formula	symmetry	system	measured	functional	result
tetragonal Cu2AgIn2Sn	P-4m2	-	-	r2SCAN	lattice parameter a 4.430 angstrom; cell length c 6.123 angstrom; calculated density 8.062 g/cm^3; mean nearest-neighbor separation 2.689 angstrom; average nearest-neighbor distance around Cu (CN = 8) 2.692 angstrom
monoclinic TlTaOBr4	C2	-	-	rev-vdW-DF2	lattice parameter a 13.22 angstrom; cell length b 3.885 angstrom; cell length c 7.751 angstrom; calculated density 6.312 g/cm^3; mean nearest-neighbor separation 2.495 angstrom; average Ta nearest-neighbor distance 1.939 angstrom
Pt12Ni3Cu	P4/mmm	Ag substituting for Pt (site 3 of 5), 4.17% Ag	-	PBEsol	lattice parameter a 3.827 angstrom; cell length c 15.37 angstrom; mean dopant-site bond length (CN = 12) 2.719 angstrom; relative change in volume per atom 0.254 %
rock-salt zinc(II) oxide	-	As on the Zn site (As_Zn), substitution level 1/16	-	r2SCAN	lattice parameter a 4.344 angstrom; mean dopant-site bond length (CN = 6) 2.211 angstrom; relative change in volume per atom 4.778 %
Ge2S3Se	-	nanosheet	-	r2SCAN	lattice parameter a 3.467 angstrom; cell length b 11.97 angstrom; mean nearest-neighbor separation 2.428 angstrom; height difference Δz between the highest and lowest atoms 3.143 angstrom; average nearest-neighbor distance around Se (CN = 3) 2.528 angstrom
orthorhombic La4Ga3Al	Pmm2	-	-	r2SCAN	lattice parameter a 4.265 angstrom; cell length b 4.630 angstrom; cell length c 11.51 angstrom; calculated density 5.786 g/cm^3; mean nearest-neighbor separation 2.940 angstrom; average nearest-neighbor distance around Al (CN = 2) 2.620 angstrom
hexagonal CaMg3	P63/mmc	Sr on the Ca site (Sr_Ca), substitution level 1/12	-	r2SCAN	lattice parameter a 6.879 angstrom; cell length c 5.297 angstrom; mean dopant-site bond length (CN = 12) 3.488 angstrom; relative change in volume per atom 0.987 %
Cs3As2Cl9	P-3m1	-	-	HSE06	lattice parameter a 7.583 angstrom; cell length c 9.112 angstrom
monoclinic ScRh4	C2/m	Lu on the Sc site (Lu_Sc), substitution level 1/6	-	r2SCAN	lattice parameter a 8.682 angstrom; cell length b 3.927 angstrom; cell length c 6.142 angstrom; mean dopant-site bond length (CN = 12) 2.807 angstrom; relative change in volume per atom 0.858 %
Rh2Zn4GeSi	P-6m2	-	-	r2SCAN	lattice parameter a 4.082 angstrom; cell length c 8.202 angstrom
TaPd	P4/nmm	Bi substituting for Pd, 1 in 16	-	r2SCAN	lattice parameter a 3.314 angstrom; cell length c 6.088 angstrom; mean dopant-site bond length (CN = 14) 3.040 angstrom; relative change in volume per atom 1.979 %
Hf2ZrTiN4	P4/mmm	O substituting for N (next to 4 Hf and 2 Zr), 1 in 16	-	r2SCAN	lattice parameter a 4.487 angstrom; cell length c 4.484 angstrom; mean dopant-site bond length (CN = 6) 2.309 angstrom; relative change in volume per atom 0.044 %
cubic Cs2MnZnF6	Fm-3m	Al on the Zn site (Al_Zn), substitution level 1/4	-	r2SCAN	lattice parameter a 8.598 angstrom; mean dopant-site bond length (CN = 6) 1.844 angstrom; relative change in volume per atom 2.221 %
delafossite PdCoO2	R-3m	Nb substituting for Co, 25% Nb	-	PBEsol	lattice parameter a 2.871 angstrom; cell length c 18.06 angstrom; mean dopant-site bond length (CN = 6) 2.031 angstrom; relative change in volume per atom 6.546 %
monoclinic AgNb3O8	Cm	-	-	PBEsol	lattice parameter a 13.03 angstrom; cell length b 3.824 angstrom; cell length c 7.244 angstrom
trigonal W4SSe6Te	P3m1	Br on the Te site (Br_Te), substitution level 1/4	-	r2SCAN+D3(BJ)	lattice parameter a 3.298 angstrom; cell length c 26.33 angstrom; mean dopant-site bond length (CN = 3) 2.643 angstrom; relative change in volume per atom -0.451 %
tetragonal MnNi6Zn	P4/mmm	Cu on the Zn site (Cu_Zn), substitution level 1/4	-	PBEsol	lattice parameter a 4.970 angstrom; cell length c 3.488 angstrom; mean dopant-site bond length (CN = 12) 2.473 angstrom; relative change in volume per atom -0.268 %
Cs2NaFeCl6	I4/mmm	Br substituting for Cl, 1 in 18	-	r2SCAN	lattice parameter a 7.365 angstrom; cell length c 10.36 angstrom; avg. dopant–NN distance 2.548 angstrom; relative change in volume per atom 1.031 %
monoclinic BaSn5Te6	C2/m	-	-	r2SCAN	lattice parameter a 8.024 angstrom; cell length b 13.77 angstrom; cell length c 7.950 angstrom
monoclinic LiCaGaN2	P21/c	As on the N site (As_N) (site 2 of 2), substitution level 1/16	-	HSE06	lattice parameter a 5.848 angstrom; cell length b 7.043 angstrom; cell length c 5.995 angstrom; mean dopant-site bond length (CN = 4) 2.337 angstrom; relative change in volume per atom 5.548 %
Cd2SeTe	Cm	Bi substituting for Se (site 4 of 4), 1 in 8	-	r2SCAN	lattice parameter a 30.52 angstrom; cell length b 4.539 angstrom; cell length c 7.814 angstrom; mean dopant-site bond length (CN = 4) 2.864 angstrom; relative change in volume per atom 1.732 %
Hf3SnSe6Te2	-	nanosheet	-	r2SCAN	lattice parameter a 3.818 angstrom; cell length b 13.50 angstrom; height difference Δz between the highest and lowest atoms 3.464 angstrom
hexagonal Sc5Ge3	P63/mcm	Sn on the Ge site (Sn_Ge), substitution level 1/12	-	r2SCAN	lattice parameter a 7.976 angstrom; cell length c 5.920 angstrom; mean dopant-site bond length (CN = 11) 3.056 angstrom; relative change in volume per atom 1.376 %
monoclinic AlSBr	C2/m	-	-	r2SCAN+D3(BJ)	lattice parameter a 14.02 angstrom; cell length b 3.694 angstrom; cell length c 6.678 angstrom
ilmenite LN	-	-	a = 5.212, c = 14.356 Å (powder, Powder X-ray Rietveld refinement)	r2SCAN	lattice parameter a 5.209 angstrom; cell length c 14.22 angstrom
tetragonal Zn3S2Se	P-4m2	P on the S site (P_S) (site 2 of 2), substitution level 1/16	-	r2SCAN	lattice parameter a 3.865 angstrom; cell length c 16.54 angstrom; mean dopant-site bond length (CN = 4) 2.312 angstrom; relative change in volume per atom 0.074 %
tetragonal MgNi9Sb2	P4/mmm	-	-	PBEsol	lattice parameter a 3.663 angstrom; cell length c 10.87 angstrom
monoclinic potassium nitrite (KNO2)	P21/c	-	a = 4.401, b = 9.597, c = 6.982 Å (neutron powder diffraction, on the paper's own axes); KNO2 (phase not stated): density = 1.915 g/cm³ (specific gravity)	HSE06	lattice parameter a 4.578 angstrom; cell length b 9.570 angstrom; cell length c 7.302 angstrom; calculated density 1.888 g/cm^3; mean nearest-neighbor separation 1.631 angstrom; β angle of the conventional unit cell 110.7 degrees
monoclinic Ge4STe3	Cm	P on the Te site (P_Te) (site 1 of 4), substitution level 1/12	-	r2SCAN	lattice parameter a 23.87 angstrom; cell length b 8.020 angstrom; cell length c 4.402 angstrom; mean dopant-site bond length (CN = 6) 2.862 angstrom; relative change in volume per atom -2.015 %
orthorhombic TaNbCo	Fmmm	Ir on the Co site (Ir_Co), substitution level 1/12	-	r2SCAN	lattice parameter a 5.002 angstrom; cell length b 8.524 angstrom; cell length c 8.742 angstrom; mean dopant-site bond length (CN = 10) 2.649 angstrom; relative change in volume per atom 1.169 %
monoclinic K2NaInBr4	P2/m	-	-	r2SCAN	lattice parameter a 7.867 angstrom; cell length b 4.568 angstrom; cell length c 8.024 angstrom
L10 CoPt	P4/mmm	-	a = 2.691, c = 3.684 Å (diffraction)	r2SCAN	lattice parameter a 2.675 angstrom; cell length c 3.731 angstrom